| crystal | space group | case | theory | remark | highest optical phonon frequency at Γ [cm⁻¹] | observed |
|---|---|---|---|---|---|---|
| Hg4CdMgTe6 | P3m1 | biaxially strained by +1.5% in the (0001) plane, cell otherwise fixed | DFT (PBEsol) | without LO-TO splitting | 244 | - |
| Sc2SbBi | P63/mmc | external pressure of 1.5 GPa | r2SCAN meta-GGA | without LO-TO splitting | 259 | - |
| AlAgIrZr | F-43m | - | r2SCAN meta-GGA | without LO-TO splitting | 242 | - |
| Sc3Sb2S | Immm | - | HSE06 hybrid DFT | without LO-TO splitting | 275 | - |
| Bi2RuLiO6 | R3 | - | SevenNet-l3i5 (machine-learned potential) | not the ground state; without LO-TO splitting | 576 | - |
| CoTaGe | P4/nmm | under uniaxial strain of +1.5% in the [001] direction, other dimensions fixed | SevenNet-l3i5 (machine-learned potential) | without LO-TO splitting | 278 | - |
| rock-salt ZnO | Fm-3m | +1% uniaxial strain along [001] | PET-OMat-S (machine-learned potential) | without LO-TO splitting | 226 | unstrained ZnO (P63mc): highest zone-centre phonon 551.7 cm⁻¹ (single crystal, 10 K, inelastic neutron scattering) |
| MoRb2Cl4Br2 | I4/mmm | - | DFT (PBEsol) | without LO-TO splitting | 320 | - |
| Hf6N2O | P-31m | - | HISS | without LO-TO splitting | 534 | - |
| RhKSe2 | R3m | biaxially strained by +3% in the (0001) plane, cell otherwise fixed | HSE06 hybrid DFT | without LO-TO splitting | 241 | - |
| Sc3Te2Se | P-3m1 | -4.5% uniaxial strain parallel to [0001] | DFT (PBEsol) | without LO-TO splitting | 244 | - |
| ordered Sn0.4Ge0.6Se0.2Te0.8 | R3m | biaxially strained by -2.4% in the (11-20) plane, cell otherwise fixed | rVV10 | without LO-TO splitting | 167 | - |
| Sc2C | P-3m1 | (0001) biaxial strain, ε = -0.5% | r2SCAN meta-GGA | without LO-TO splitting | 483 | - |
| ordered In0.2Ga0.2Al0.6N | R3m | (0001) biaxial strain, ε = +1.5% | DFT (PBEsol) | without LO-TO splitting | 817 | - |
| Cu2YCaGe2 | P-3m1 | - | r2SCAN meta-GGA | doubtful: it relaxed to a cell whose proportions differ from the given one's by over 8%; without LO-TO splitting | 241 | - |
| MgNaRbO2 | C2/c | external pressure of 20 GPa | DFT (PBEsol) | without LO-TO splitting | 749 | - |
| Hf3ScN2S2 | P3m1 | - | SevenNet-0 (machine-learned potential) | without LO-TO splitting | 369 | - |
| SnNa2BeS4 | I-4 | - | r2SCAN meta-GGA | without LO-TO splitting | 513 | - |
| GdCuOSe | P4/nmm | +2.25% uniaxial strain along [100] | r2SCAN meta-GGA | without LO-TO splitting | 494 | - |
| vacancy-ordered double perovskite Cs2SnBr6 | Fm-3m | - | DFT (PBEsol) | without LO-TO splitting | 207 | highest zone-centre phonon 222 cm⁻¹ (298 K, nu3 (t1u) mode) |
| cubic BAs | F-43m | - | HSE06 hybrid DFT | without LO-TO splitting | 717 | highest zone-centre phonon 698 cm⁻¹ (zinc blende, single crystal, 294 K, Raman spectroscopy) |
| CuLi2RbS2 | I4/mmm | - | MACE-MPA-0 (machine-learned potential) | without LO-TO splitting | 417 | - |
| Bi3AsO4F4 | P1 | - | HSE06+D3(BJ) | without LO-TO splitting | 763 | - |
| CdK2SiS4 | I-42m | - | BEEF-vdW | without LO-TO splitting | 474 | - |